{"formula": "wurtzite lithium chloride", "xc": "DFT (PBEsol)", "crystallographic density Dx [g/cm^3]": 1.718, "avg. NN distance rNN [Å]": 2.369, "unit cell dimension a [Å]": 3.910, "c [Å]": 6.192, "average Li-site bond length (4 nearest neighbors) [Å]": 2.371, "measured": "LiCl (P63mc): a = 3.852, c = 6.118 Å (film, 223 K, powder X-ray diffraction); LiCl (cubic, Fm-3m): density 2.07 g/cm³ (298 K)"}
{"formula": "fluorite magnesium difluoride", "sg": "Fm-3m", "xc": "DFT (PBE)", "crystallographic density Dx [g/cm^3]": 3.313, "avg. NN distance rNN [Å]": 2.165, "unit cell dimension a [Å]": 4.999, "average Mg-site bond length (8 nearest neighbors) [Å]": 2.165, "measured": "MgF2 (P42/mnm): density 3.2 g/cm³ (polycrystal, hot-pressed)"}
{"formula": "Hg2SSe", "sg": "P3m1", "xc": "DFT (PBEsol)", "crystallographic density Dx [g/cm^3]": 7.785, "avg. NN distance rNN [Å]": 2.581, "unit cell dimension a [Å]": 4.256, "c [Å]": 6.966, "average Hg-site bond length (4 nearest neighbors) [Å]": 2.609}
{"formula": "Ni6SiS2", "sg": "I4mm", "xc": "DFT (PBEsol)", "crystallographic density Dx [g/cm^3]": 6.964, "avg. NN distance rNN [Å]": 2.249, "unit cell dimension a [Å]": 3.469, "c [Å]": 17.61, "average distance from the S site to its first coordination shell [Å]": 2.297}
{"formula": "Pb2ZrNbO6", "sg": "P4mm", "xc": "DFT (PBEsol)", "crystallographic density Dx [g/cm^3]": 8.253, "avg. NN distance rNN [Å]": 2.084, "unit cell dimension a [Å]": 5.774, "c [Å]": 4.192, "closest interatomic contact involving lead [Å]": 2.543}
{"formula": "Sr2SbNbO6", "sg": "Pmm2", "xc": "DFT (PBEsol)", "crystallographic density Dx [g/cm^3]": 5.066, "avg. NN distance rNN [Å]": 2.063, "unit cell dimension a [Å]": 4.006, "lattice parameter b [Å]": 7.948, "c [Å]": 5.002, "average Sb-site bond length (5 nearest neighbors) [Å]": 2.197}
{"formula": "AlB3P4", "sg": "Imm2", "xc": "PBE+D3(BJ)", "crystallographic density Dx [g/cm^3]": 2.262, "avg. NN distance rNN [Å]": 1.911, "unit cell dimension a [Å]": 3.338, "c [Å]": 5.980, "average distance from the P site to its first coordination shell [Å]": 1.912}
{"formula": "Pb2OF5", "sg": "C2/m", "xc": "DFT (PBEsol)", "crystallographic density Dx [g/cm^3]": 7.019, "avg. NN distance rNN [Å]": 2.102, "unit cell dimension a [Å]": 9.465, "lattice parameter b [Å]": 6.926, "c [Å]": 8.475, "β (conventional cell) [°]": 116.5}
{"formula": "indium monoiodide", "sg": "Pm-3m", "xc": "DFT (PBE)", "crystallographic density Dx [g/cm^3]": 5.292, "avg. NN distance rNN [Å]": 3.666, "unit cell dimension a [Å]": 4.233, "average In-site bond length (8 nearest neighbors) [Å]": 3.666, "measured": "InI (phase not stated): density 5.32 g/cm³ (orthorhombic)"}
{"formula": "VGeO4", "sg": "Cmmm", "xc": "DFT (PBE)", "crystallographic density Dx [g/cm^3]": 5.227, "avg. NN distance rNN [Å]": 1.913, "unit cell dimension a [Å]": 6.413, "lattice parameter b [Å]": 6.449, "c [Å]": 2.882, "average V-site bond length (6 nearest neighbors) [Å]": 1.937}
{"formula": "HTT La2NiO4", "xc": "DFT (PBEsol)", "crystallographic density Dx [g/cm^3]": 6.866, "avg. NN distance rNN [Å]": 2.179, "unit cell dimension a [Å]": 3.919, "c [Å]": 12.61, "average Ni-site bond length (4 nearest neighbors) [Å]": 1.960, "measured": "a = 3.855, c = 12.652 Å (K2MgF4 type); La2NiO4 (Fmmm): density 7.02 g/cm³ (powder, 298 K, from literature cell parameters, X-ray density)"}
{"formula": "rock-salt ZnTe", "sg": "Fm-3m", "xc": "DFT (PBEsol)", "crystallographic density Dx [g/cm^3]": 7.064, "avg. NN distance rNN [Å]": 2.831, "unit cell dimension a [Å]": 5.661, "average Zn-site bond length (6 nearest neighbors) [Å]": 2.831, "measured": "ZnTe (cubic, F-43m): density 5.67 g/cm³ (single crystal)"}